Simulation summary

According to HSE06, Cs2Hg2ZnSnSb4 (Pmn21) has a density of 6.55 g/cm³ and an energy above competing phases of 43 meV/atom.
According to r2SCAN+rVV10, NaSc2HfO2N2 (R-3m) has a bulk modulus of 162 GPa.
According to r2SCAN+rVV10, BiInS2 (Cmcm, no. 63) has a bulk modulus of 57 GPa.
According to r²SCAN, LiSr4CeCd4As7 (R3m) has a formation energy of -1.02 eV per atom.
At the r²SCAN level, Mo9Si7 (I-42m, no. 121) shows a formation energy of -0.35 eV per atom.
At the HSE06 level, Be4As2Te (I-4m2, no. 119) shows a calculated band gap of 1.38 eV.
At the r2SCAN+U level, LiZnInWO6 (R3, no. 146) (non-spin-polarized) shows a volume of 10.9 Å³ per atom.
According to r2SCAN+rVV10, a (01-18)-oriented surface of LiSc3S4 (R-3m, no. 166) has a surface energy of 0.72 J/m².
According to r²SCAN, GePS (Pnma, no. 62) has a formation energy of -0.16 eV per atom.
At the r2SCAN, from the optical spectrum level, ZnSc8Hf4Zr2N15 (I4/m) shows a plasma energy of the free electrons of 4.08 eV.
At the Boltzmann equation in r2SCAN level, triclinic WO3 shows a share of the lattice thermal conductivity that is tunnelling between modes at 300 K by the Boltzmann equation in r2SCAN of 11.52 %, a ratio of the best direction's lattice thermal conductivity to the worst's at 300 K by the Boltzmann equation in r2SCAN of 1.61, a lattice thermal conductivity in its worst direction at 300 K by the Boltzmann equation in r2SCAN of 5.43 W/(m K), a mean width of the phonons, as a share of their frequency, at 300 K by the Boltzmann equation in r2SCAN of 1.79 % and a mean lattice thermal conductivity in r2SCAN at 300 K of 6.9 W/(m K).
At the r²SCAN level, ordered Hf0.75Ti0.25 (P6_3/mmc, no. 194) (wavelength: 633, thickness: 10) shows a least plasma energy over polarisations of 3.83 eV, a ratio of the second-greatest to the greatest of the three principal plasma energies of 0.98, a reflectance at 633 nm of 56 %, a plasmonic quality −ε1/ε2 at 633 nm of 0.00, a lightness L* of 81 and a redness a* of -4.
At the r²SCAN level, Be2Ga2O5 (Ima2, no. 46) shows a shear modulus of 88 GPa and a Young's modulus of 230 GPa.
According to perturbation theory (r2SCAN), TlAgBi2Se4 (R-3m) (temperature: 600, bands: hse06, carriers: electrons, doping: 19) has an electronic permittivity, as AMSET was given it of 17.8.
According to r²SCAN, O3-LiCoO2 has a magnetic moment of 0.00 μB per atom.
At the r2SCAN+rVV10 level, Sb2Se3 (C2/m, no. 12) shows a bulk modulus of 28 GPa. When Sb2Se3 (Pnma) is measured, the bulk modulus is 30 GPa (powder, pressure-volume equation of state).
According to r2SCAN+U, BiCoNbO5 (Pbam) has a volume of 13.2 Å³ per atom.
According to Boltzmann equation in PET-OMat, on a structure that the potential relaxed and DFT didn't, AlTi(BO3)2 (R-3, no. 148) (temperature: 300) (remark: without scattering by spins) has a mean lattice thermal conductivity at 300 K by the Boltzmann equation in a learned potential of 20.13 W/(m K), a lattice thermal conductivity in its best direction at 300 K by the Boltzmann equation in a learned potential of 20.47 W/(m K), a lattice thermal conductivity in its worst direction at 300 K by the Boltzmann equation in a learned potential of 19.44 W/(m K), a ratio of the best direction's lattice thermal conductivity to the worst's at 300 K by the Boltzmann equation in a learned potential of 1.05, a mean lattice thermal conductivity with one isotope of each element at 300 K by the Boltzmann equation in a learned potential of 20.46 W/(m K) and a lattice thermal conductivity along a at 300 K by the Boltzmann equation in a learned potential of 20.47 W/(m K).
According to r²SCAN, Cs7B12H12 (Pm-3) (wavelength: 555, thickness: 200) has a least plasma energy over polarisations of 1.35 eV, a ratio of the second-greatest to the greatest of the three principal plasma energies of 1, a width of the clear window above the lowest plasmon of 5.21 eV, a reflectance at 555 nm of 3 %, a plasmonic quality −ε1/ε2 at 555 nm of 0.00 and a lightness L* of 23.
At the r²SCAN level, TiO2(H) shows a calculated band gap of 3.04 eV. In experiments on TiO2 (anatase, I41/amd), the band gap is 3.21 eV.
According to Boltzmann equation in the hybrid HSE06, with Ge's mass set to 28.1, GeSi2N4 (P21/m) (temperature: 300, mass of: Ge, mass: 28.1) has a share of the lattice thermal conductivity that is tunnelling between modes at 300 K by the Boltzmann equation in HSE06, with one element's mass changed of 0.00 %, a share of the heat-carrying phonons' scattering that is by four-phonon collisions at 300 K by the Boltzmann equation in HSE06, with one element's mass changed of 3.0 %, a free path beyond which half of the heat is carried at 300 K by the Boltzmann equation in HSE06, with one element's mass changed of 221.7 nm, a lattice thermal conductivity along a at 300 K by the Boltzmann equation in HSE06, with one element's mass changed of 91.05 W/(m K), a lattice thermal conductivity along b at 300 K by the Boltzmann equation in HSE06, with one element's mass changed of 219.91 W/(m K) and a lattice thermal conductivity along c at 300 K by the Boltzmann equation in HSE06, with one element's mass changed of 88.20 W/(m K).
According to HSE06, LiSm3SnS7 (P6_3, no. 173) (remark: 4f levels left out) has a calculated least direct gap of 3.08 eV.
According to Boltzmann equation in r2SCAN+rVV10, MgGa2GeN4 (Pmn2_1, no. 31) (temperature: 300) has a mean lattice thermal conductivity at 300 K by the Boltzmann equation in r2SCAN of 94.45 W/(m K), a lattice thermal conductivity in r2SCAN with dispersion forces at 300 K in the worst direction of 91 W/(m K), a ratio of the best direction's lattice thermal conductivity to the worst's at 300 K by the Boltzmann equation in r2SCAN of 1.08, a mean width of the phonons, as a share of their frequency, at 300 K by the Boltzmann equation in r2SCAN of 0.42 % and a share of the lattice thermal conductivity that is tunnelling between modes at 300 K by the Boltzmann equation in r2SCAN of 0.18 %.
At the r²SCAN level, LaZnO (R-3m, no. 166) shows a calculated band gap of 0.00 eV.
According to r²SCAN, SrTa3O8 (Cmmm, no. 65) has a magnetic moment of 0.00 μB per atom.
At the r²SCAN level, Lu3B3N (P-3m1) shows a volume of 13.0 Å³ per atom.
At the r²SCAN level, a (10-14)-oriented surface of BaSO3 (R3m, no. 160) (remark: may be polar) shows a surface energy of 0.46 J/m².
At the r²SCAN level, DyNiB4 (Pbam, no. 55) shows a highest vibration at Γ, without the longitudinal shift of 923 cm⁻¹, a lowest optical vibration of 90 cm⁻¹ and a root-mean-square frequency of the vibrations of 510 cm⁻¹.
According to HSE06, Sr2AlTaO6 (R-3m, no. 166) has a magnetic moment of 0.00 μB per atom.
According to Eliashberg theory (on r2SCAN's linear response, with PBEsol's spin-orbit correction), Pt3Te4 (P-3m1, no. 164) (spin-orbit: if heavy) has a superconducting temperature by isotropic Eliashberg theory of 2.7 K, a superconducting temperature by anisotropic Eliashberg theory in r2SCAN, with any correction for spin-orbit coupling of 2.9 K, an electron-phonon coupling λ of 0.73, a logarithmic mean energy of the phonons that couple in r2SCAN, with any correction for spin-orbit coupling of 8.3 meV, a Sommerfeld coefficient γ in r2SCAN, with any correction for spin-orbit coupling of 14.04 mJ/(mol K²) and a London penetration depth without defects in r2SCAN, with any correction for spin-orbit coupling of 67 nm.
At the r2SCAN0 level, Y2ZrO5 (Cmcm, no. 63) shows a magnetic moment of 0.00 μB per atom.
At the r²SCAN level, Tb2Sc2Ge2H3 (I4/mmm, no. 139) shows a density of 6.57 g/cm³, an energy above competing phases of 57 meV/atom and a states at Fermi level of 0.35 per eV per atom.